Q: What does r2SCAN+rVV10 with HSE06 band edges give for I-42d AgAlSe2(101) on Pm-3m BaSnO3(110)?
A: The valence-band edge of the film above that of the substrate is 2.22 eV and the conduction-band edge of the film above that of the substrate is 1.95 eV.

Q: What does r2SCAN+rVV10 with HSE06 band edges give for P63/m Si3N4(10-10) on C2/m Gd3BiO3(100) (remark: 4f levels left out)?
A: The valence-band edge of the film above that of the substrate is -3.26 eV and the conduction-band edge of the film above that of the substrate is 1.91 eV.

Q: What does DFT-r2SCAN give for the osmium/germanium(110) contact?
A: The γ_int is 1.85 J m-2.

Task: estimate the r2SCAN+rVV10 result for ceria(110) grown on CuBSe2(101).
Answer: work per unit area to separate the interface into two free surfaces 0.943 J m-2, shortest interatomic distance across the interface 1.84 angstrom and interface dipole potential -1.70 eV

Task: estimate the r2SCAN+rVV10 result for rubidium hexachlorostannate (110) grown on aluminum arsenide (110).
Answer: work per unit area to separate the interface into two free surfaces 0.564 J m-2, shortest interatomic distance across the interface 2.18 angstrom and interface dipole potential -0.267 eV

Q: What does r2SCAN+rVV10 give for ScPd3(111) grown on Ta2GaC(0001)?
A: The work per unit area to separate the interface into two free surfaces is 4.62 J m-2, the shortest interatomic distance across the interface is 2.58 angstrom and the contact potential difference V_CPD is -0.464 eV.

Q: What does r2SCAN+rVV10 give for Im-3m Nb(110) on I4/mmm Bi2O2Te(101)?
A: The shortest interatomic distance across the interface is 1.98 angstrom and the interface dipole potential is 1.31 eV.

Task: estimate the DFT-r2SCAN result for TaBO4 (I41/amd).
Answer: cell volume per atom 9 Å3/atom
In experiments on TaBO4 (I41/amd), the volume is 8.82 Å³/atom (diffraction).

Task: estimate the r2SCAN+rVV10 with HSE06 band edges result for indium phosphide (111)B with a Sb2Te2Se(0001) overlayer.
Answer: valence-band edge of the film above that of the substrate -0.0895 eV and conduction-band edge of the film above that of the substrate -1.26 eV

Q: What does r2SCAN+rVV10 give for P63mc ZnO(11-20) on Pnna SnWO4(010)?
A: The work per unit area to separate the interface into two free surfaces is 0.867 J m-2, the shortest interatomic distance across the interface is 2.15 angstrom and the interface dipole potential is 0.697 eV.

Task: estimate the r2SCAN+rVV10 with HSE06 band edges result for tin diselenide (0001) with a ZnPdF6(0001) overlayer.
Answer: valence-band edge of the film above that of the substrate -3.13 eV and conduction-band edge of the film above that of the substrate -0.496 eV

Q: What does HSE06 with r2SCAN's spin-orbit shift give for Mg(OH)2 on MoSTe?
A: The calculated band gap E_g of the bottom layer is 1.49 eV and the calculated band gap E_g of the top layer is 4.69 eV.